AuAlCr4S8 (No. 216) (spins ferromagnetic) was studied in GGA-PBE (remark: doubtful: the gap is so narrow that the bands may be crossed or inverted), where its calculated bandgap energy equals 0.03 eV. In experiments on Mg0.25Zn0.75O (alloy, wurtzite, P63mc), the band gap is 3.8 eV (film, 300 K, optical absorption). ordered Mg0.25Zn0.75O (No. 6) (+3% shear strain between [100] and [001]) was studied in GGA-PBE, where its calculated bandgap energy equals 1.28 eV.